DFT results

Formula	Symmetry	System	Functional	Remark	Result	experiment
Sc3GeTe2 (010)	C2/c	d_slab = 6.0 Å	r2SCAN meta-GGA	-	average DOS within approximately ±0.2 eV of the Fermi level 0.535 states/eV per atom	-
Ca2H3Br (11-20)	P-3m1	d_slab = 11.6 Å	GGA-PBEsol	-	E_vac − E_VBM 3.27 eV	-
perite (PbBiO2Cl)	-	(110)-oriented surface, d_slab = 10.2 Å	HSE06 hybrid DFT	-	calculated band gap 3.33 eV	PbBiO2Cl (Cmcm): optical gap 2.45 eV (at an unstated temperature, by diffuse reflectance, on a powder)
Cd2Mn3O8	C2/m	-	HSE06 hybrid DFT	not the ground state	cell volume per atom 11.2 Å3/atom	volume 11.22 Å³/atom (diffraction)